Computed values

Formula  Space group  System  Theory  Result  lab value
BaBeAsH  P3m1  -  r2SCAN  D_calc 4.98 g cm⁻³; cohesive energy E_c 3.59 eV atom⁻¹  -
LiAuF4  No. 84  -  DD-r2SCANH with spin-orbit coupling  calculated band-gap energy 7.97 eV  -
FeO(OH)  No. 8  -  r2SCAN+U  volume 11.1 Å³/atom  FeO(OH) (Cmc21): volume = 9.32 Å³/atom (diffraction)
CsAuBr2  No. 140  -  r2SCAN+rVV10  B_0 13 GPa  -
Cs3N2Br9  No. 44  -  HSE06  calculated band-gap energy 1.99 eV  -
LiBeBN2  I-4m2  -  r2SCAN  volume 8.6 Å³/atom  -
NbNiPt  No. 107  -  r2SCAN  D_calc 13.07 g cm⁻³; decomposition energy (negative if stable) 31 meV atom⁻¹; cohesive energy E_c 6.10 eV atom⁻¹; electronic density of states at the Fermi level N(E_F) 0.47 per eV per atom  -
NaBa2OsO6  No. 225  -  HSE06  E_g (HSE06) 1.10 eV  -
YCdGa  No. 186  -  LDA  volume 20.9 Å³/atom  -
VO  Pm-3m  -  r2SCAN  volume 9.9 Å³/atom  VO (Fm-3m): volume = 8.74 Å³/atom (diffraction)
YRhTe  No. 216  -  HSE06  calculated direct gap E_g^dir 0.89 eV  -
ScBC  No. 194  -  rev-vdW-DF2  D_calc 4.23 g cm⁻³; decomposition energy (negative if stable) -11 meV atom⁻¹; electronic density of states at the Fermi level N(E_F) 0.11 per eV per atom  -
La4Fe3O12  No. 2  -  r2SCAN+U  maximum local magnetic moment 3.56 μ_B; μ_0M_s 0.59 T; energy by which FM order is favored over the best competing order 3 meV per magnetic atom  -
Li2TeO3  No. 2  -  r2SCAN  magnetization M 0.00 μ_B/atom  -
CaP2N4  No. 4  -  G0W0 with the Bethe-Salpeter equation (from r2SCAN)  lowest direct exciton energy (G0W0+BSE) 5.97 eV; calculated exciton binding energy included in the optical gap 0.62 eV  -
(HBr)2(SBr2)  No. 5  -  rev-vdW-DF2  magnetization M 0.00 μ_B/atom  -
NaAgC2  No. 123  -  r2SCAN  D_calc 3.47 g cm⁻³; decomposition energy (negative if stable) 396 meV atom⁻¹  -
CsNbCl6  No. 182  -  PBE  formation enthalpy -1.55 eV atom⁻¹  -
LuScCo2Si4  No. 38  -  r2SCAN  magnetization M 0.00 μ_B/atom  -
NaPtIn2  Cmcm  -  r2SCAN  formation enthalpy -0.51 eV atom⁻¹  -
AlOF  Pmmn  -  r2SCAN+rVV10  magnetization M 0.00 μ_B/atom  -
AgF3  No. 20  spin polarization neglected  r2SCAN  volume 14.0 Å³/atom  -
orthorhombic SrFe2As2  No. 69  -  PBE  formation enthalpy -0.56 eV atom⁻¹  -
NaLaS2  No. 141  -  HSE06  calculated band-gap energy 3.26 eV  -
TiCl3  P63/m  -  PBE  calculated band-gap energy 0.06 eV  -
K6MnTe4  No. 186  -  r2SCAN+rVV10  formation enthalpy -1.16 eV atom⁻¹  -
KCaPt4Si2  No. 123  -  r2SCAN  formation enthalpy -0.66 eV atom⁻¹  -
alpha-LiAlO2  -  -  r2SCAN+D4  D_calc 3.46 g cm⁻³; decomposition energy (negative if stable) -87 meV atom⁻¹  density = 3.41 g/cm³ (α)
KCuNb2S4  R3m  -  r2SCAN  magnetization M 0.00 μ_B/atom  -
Li5BiS4  No. 166  -  HSE06  calculated direct gap E_g^dir 2.15 eV  -
orthorhombic HfV2  No. 74  -  PBE  D_calc 9.49 g cm⁻³; cohesive energy E_c 5.69 eV atom⁻¹; electronic density of states at the Fermi level N(E_F) 2.40 per eV per atom  HfV2 (Laves C15, Fd-3m): density = 9.3 g/cm³
InOF  No. 216  -  r2SCAN  D_calc 7.06 g cm⁻³; decomposition energy (negative if stable) 121 meV atom⁻¹; cohesive energy E_c 4.22 eV atom⁻¹  InOF (Fddd): density = 6.6 g/cm³